Simulation summary

dihafnium silicide (Hf₂Si) (I4/mcm) by PBEsol → density of states within about 0.2 eV of the Fermi energy 0.410 states/eV per atom, polycrystalline shear modulus in the Voigt-Reuss-Hill approximation 105.7 GPa, E_Hill 257.0 GPa, C11 269.5 GPa, C12 95.57 GPa, C13 85.16 GPa
platinum (Pt) (Fm-3m) by PBE → density of states within about 0.2 eV of the Fermi energy 1.787 states/eV per atom, mean carrier speed at the Fermi energy 4.356 10⁵ m/s, free-carrier plasma energy averaged over all directions 8.908 eV, bulk resistivity × MFP, directional mean 3.457 10⁻¹⁶ Ω m²; vs expt.: plasma energy = 5.1 eV
TaW3 (Pm-3m), on the lattice of TaCo3 by revPBE → density of states within about 0.2 eV of the Fermi energy 0.884 states/eV per atom, mean carrier speed at the Fermi energy 5.332 10⁵ m/s
B2 YZn by PBEsol → density of states within about 0.2 eV of the Fermi energy 1.147 states/eV per atom, mean carrier speed at the Fermi energy 2.935 10⁵ m/s, polycrystalline shear modulus in the Voigt-Reuss-Hill approximation 34.99 GPa, E_Hill 89.34 GPa, C11 96.76 GPa, C12 51.67 GPa; vs expt.: C11 = 99.7 GPa (single crystal, single-crystal measurement), C12 = 46.5 GPa (single crystal, single-crystal measurement)